formula, space group, case, functional, K0 [GPa], lab value
Mo2BC, Cmcm, -, r2SCAN, 333, -
AuLaAs2, "P21/m, #11", -, r2SCAN, 83, -
WTaAgO6, "R3, #146", -, r2SCAN, 140, -
CuY2Si3, "Pmm2, #25", -, r2SCAN, 104, -
CoPt2Si, "Fmmm, #69", -, r2SCAN, 221, -
Si6C8N3F15, P-3, -, r2SCAN+rVV10, 56, -
calcite-type InBO3, R-3c, -, r2SCAN, 174, bulk modulus 158 GPa (synchrotron powder XRD in a diamond anvil cell at room temperature)
Ru2MoH3, "P3m1, #156", -, r2SCAN, 281, -
AgPbVO4, P-1, -, r2SCAN, 17, -
CoScAs, "Pnma, #62", non-spin-polarized, r2SCAN, 151, -
W2CrB6, Cmcm, -, r2SCAN, 305, -
Au2MgLu, "Fm-3m, #225", -, r2SCAN, 100, -
Au2NpGe2, "C2/m, #12", -, r2SCAN, 97, -
BeOs2V, "Fm-3m, #225", -, r2SCAN, 301, -
GdNb2Mo2H4, I4/mmm, -, r2SCAN, 169, -
delafossite CoCuO2, "R-3m, #166", -, r2SCAN+U, 205, -
Au3BaCsSb2, "R-3m, #166", -, r2SCAN+rVV10, 25, -
L21 InTiCu2, -, -, r2SCAN, 135, -
Y2O5C, "Cmcm, #63", -, r2SCAN, 139, -
AgTa(BO3)2, R-3, -, r2SCAN, 90, -
RuBe2, P-62m, -, PBE, 199, -
PbLuLi, "P63/mmc, #194", -, r2SCAN, 56, -
BaCu2Se2, Pnma, -, r2SCAN, 63, -
NiZnO2, "I41/amd, #141", -, r2SCAN, 205, -
TiFeN2, "R-3m, #166", -, r2SCAN, 256, -
TlBe2(BO3)F2, R32, -, r2SCAN+rVV10, 62, -
GaCuLa, "Pnma, #62", -, r2SCAN, 59, -
IrGe, "Cmc21, #36", -, r2SCAN, 191, -
C11b CuZr2, -, -, PBE, 109, -
Hg2Y, "I4/mmm, #139", -, r2SCAN, 65, -
BiKAs, "C2/m, #12", -, r2SCAN+rVV10, 21, -
PbF4, "I41/amd, #141", -, r2SCAN+rVV10, 68, -